Formula	Symmetry	Case	Method	V/N [Å³ per atom]	observed
monoclinic LiAlSe2O8	C2/m	-	r2SCAN	12	-
rhombohedral Gd3GaO6	R3	-	HSE06	14	Gd3GaO6 (Cmc21): volume = 13.90 Å³/atom (293 K, diffraction)
trigonal MgZn3Se3Te	P3m1	+1% biaxial strain parallel to (11-20)	HSE06	26	-
hexagonal WTaCu2	P-6m2	-	TM	14	-